Dy2InGe2 (P4/mbm): theory against experiment

Volume
- calculated, PBE: 22.99 Å³/atom
- calculated, r2SCAN: 22.51 Å³/atom
- experiment: 22.20 Å³/atom (120 K, diffraction)